Computed values

With DFT (PBE), we obtain for monoclinic Ni<sub>3</sub>Sn<sub>2</sub>Sb<sub>2</sub> [#8] (-1% biaxial strain in the (001) plane) a N(E) within ~0.2 eV of E<sub>F</sub> of 0.396 states/eV per atom. Calculations on hexagonal KSrCO<sub>3</sub>F [#187] with r2SCAN meta-GGA yield a static ε<sub>r</sub> of 11.1. With HSEsol, we obtain for hexagonal ordered W<sub>0.75</sub>Mo<sub>0.25</sub>Se<sub>2</sub> [#187] a calculated band gap of 1.36 eV. As measured, BiOBr (P4/nmm) has a smallest direct gap of 3.0 eV (293 K, optical absorption). Calculations on orthorhombic bismuth oxybromide [#62] with r2SCAN+D3(BJ) yield a calculated direct gap E<sub>g</sub>,dir of 3.317 eV. Calculations on W3ReSe8 [P-6m2] with PBE+D3(BJ) yield a C13 of 19.95 GPa, a C33 of 68.36 GPa, a C44 of 24.39 GPa, a largest atomic spin magnetic moment of 0.285 μ_B and a Poisson's ratio ν<sub>H</sub> in the Hill approximation of 0.194. With DFT (PBE), we obtain for tetragonal ordered HfGe<sub>0.5</sub>Si<sub>0.5</sub>O<sub>4</sub> [#82] (-3% biaxial strain in the (110) plane) a calculated band gap of 4.41 eV. Calculations on trigonal Cu<sub>2</sub>CdSnO<sub>4</sub> [#164] (+1% biaxial strain in the (10-10) plane) with DFT (PBEsol) yield an electron spin polarization in an energy window around E<sub>F</sub> of -35.60 %, a largest atomic spin magnetic moment of 0.178 μ_B and an average in-plane stress (σ<sub>xx</sub> + σ<sub>yy</sub>)/2 (tensile > 0) of 1.901 GPa. With PET-OMAD-S (machine-learned potential), we obtain for orthorhombic PbSi<sub>2</sub>Ge<sub>3</sub> [#21] (-1.5% biaxial strain in the (010) plane) a strain energy of 3.024 meV per atom and an average in-plane stress (σ<sub>xx</sub> + σ<sub>yy</sub>)/2 (tensile > 0) of -1.377 GPa. With AM05, we obtain for tetragonal Ca<sub>2</sub>BiTaO<sub>6</sub> [#87] a calculated direct gap E<sub>g</sub>,dir of 2.538 eV. Calculations on trigonal tungsten sulfoselenide [#164] (-1.2% uniaxial strain along [1-100]) with PET-OMat-S+D3(BJ) (machine-learned potential) yield a volume of 18.6 Å^3/atom. With DFT (PBE), we obtain for Na6MnAs3P [P63mc] a volume of 24.4 Å^3/atom. With WC, we obtain for hexagonal Ru<sub>2</sub>Co<sub>3</sub>Cu<sub>5</sub> [#187] a N(E) within ~0.2 eV of E<sub>F</sub> of 0.833 states/eV per atom, an electron spin polarization in an energy window around E<sub>F</sub> of -14.91 % and a largest atomic spin magnetic moment of 1.381 μ_B. Calculations on tetragonal YSc<sub>2</sub>InN<sub>4</sub> [#119] with HSEsol yield a calculated direct gap E<sub>g</sub>,dir of 1.792 eV. Calculations on orthorhombic ZrWC [#46] with PET-MAD-S 1.6 (machine-learned potential) yield a volume of 13.3 Å^3/atom. Calculations on an ultrathin sheet of V<sub>2</sub>Te<sub>2</sub>P with WC yield a N(E) within ~0.2 eV of E<sub>F</sub> of 0.654 states/eV per atom. Calculations on Ca2TiSiO6 [P4/mmm] (+1% uniaxial strain along [110]) with rigid-ion Morse (force field) yield a strain energy of 0.930 meV per atom and a σ (uniaxial, tension positive) of 2.819 GPa. With rev-vdW-DF2, we obtain for Ir3AlPb2I2 [Imm2] a mass per unit volume of 10.80 g cm⁻³, an average nearest-neighbor distance of 2.771 Å, a unit-cell edge length a of 3.970 Å, a cell length b of 4.269 Å, a length of lattice vector c of 23.07 Å and a mean distance between the Ir site and its first-shell neighbors of 2.788 Å. Calculations on a sheet of Bi2ScSbSe2Te4 (+6% biaxial strain in its plane) with GLLB-SC yield an electron band mass of 0.22 mₑ. With vdW-DF-C09, we obtain for one-dimensional long-period superstructure PdCu<sub>3</sub> [#123] a N(E) within ~0.4 eV of E<sub>F</sub> of 0.284 states/eV per atom. In the lab, LiCo6Ge6 (P6/mmm) shows a = 5.048, c = 7.729 Å (diffraction). Calculations on hexagonal LiCo<sub>6</sub>Ge<sub>6</sub> [#191] with DFT (PBE) yield a unit-cell edge length a of 5.048 Å and a length of lattice vector c of 7.666 Å. With PET-OMat-S+D3(BJ) (machine-learned potential), we obtain for tetragonal ordered MgSn<sub>0.5</sub>Si<sub>0.5</sub>N<sub>2</sub> [#82] a polycrystalline shear modulus in the Voigt-Reuss-Hill approximation of 76.28 GPa, an aggregate Young's modulus Y (VRH) of 195.5 GPa, a C11 of 227.9 GPa, a C12 of 100.7 GPa, a C13 of 126.6 GPa and a C33 of 180.5 GPa. With DFT (PBEsol), we obtain for tetragonal TaMoN<sub>2</sub> [#123] a ΔE<sub>f</sub> of -0.70 eV atom⁻¹. Calculations on tetragonal ordered CdS<sub>0.5</sub>Se<sub>0.5</sub> [#115] (-2.4% biaxial strain in the (001) plane) with PET-OMAD-S (machine-learned potential) yield a strain energy of 4.297 meV per atom and an average in-plane stress (σ<sub>xx</sub> + σ<sub>yy</sub>)/2 (tensile > 0) of -1.120 GPa. With r2SCAN meta-GGA, we obtain for trigonal TaNbVN<sub>3</sub> [#156] (+3% uniaxial strain along [0001]) (remark: doubtful) a N(E) within ~0.2 eV of E<sub>F</sub> of 0.061 states/eV per atom. Calculations on hexagonal NbMoS<sub>4</sub> [#187] (+3% biaxial strain in the (0001) plane) with DFT-LDA (remark: without LO-TO splitting) yield a highest optical phonon frequency at Γ of 423 cm-1. Calculations on trigonal GaAl<sub>2</sub>NP<sub>2</sub> [#156] with PET-MAD-S 1.6 (machine-learned potential) (remark: without LO-TO splitting) yield a highest optical phonon frequency at Γ of 599 cm-1. With DFT (PBEsol), we obtain for monoclinic ScYAl<sub>2</sub>N<sub>4</sub> [#10] (-1.5% biaxial strain in the (010) plane) a volume of 10.3 Å^3/atom. When TaMoN (P4/nmm) is measured, the volume is 12.34 Å³/atom (diffraction). With DFT-LDA, we obtain for trigonal TaMoN [#156] a volume of 12.5 Å^3/atom. With DFT (PBEsol), we obtain for Ta5P6 [P63/mcm] a volume of 16.4 Å^3/atom. With rSCAN, we obtain for trigonal GaNbC<sub>2</sub> [#156] (remark: doubtful: it includes the strain energy of another functional's geometry) a ΔE<sub>f</sub> of 0.28 eV atom⁻¹. With PBE+rVV10L, we obtain for hexagonal B<sub>2</sub>NSb [#187] a ΔE<sub>f</sub> of 1.62 eV atom⁻¹. Calculations on monoclinic Li<sub>2</sub>ScYS<sub>4</sub> [#12] with DFT (PBE) yield a ΔE<sub>f</sub> of -1.83 eV atom⁻¹.